Simulation summary

Q: What does HSE06 give for NbIr2Al [Fm-3m, no. 225]?
A: The calculated band gap is 0.00 eV.

When SrSiO3 (amorphous) is measured, the refractive index is 1.633 (at 589 nm).
Q: What does HSE06+BSE give for SrSiO3 [R-3, no. 148]?
A: The refractive index at 589 nm with excitons is 1.909.

Measurements on CsICl2 (R-3m) find a volume of 35.27 Å³/atom (diffraction).
Task: estimate the r²SCAN0 result for CsICl2 [R-3m, no. 166].
Answer: volume 35.8 Å³/atom

Task: estimate the PET-MAD-S 1.6 (machine-learned potential) result for Y4Sc2WO12 [P1, no. 1].
Answer: volume 12.8 Å³/atom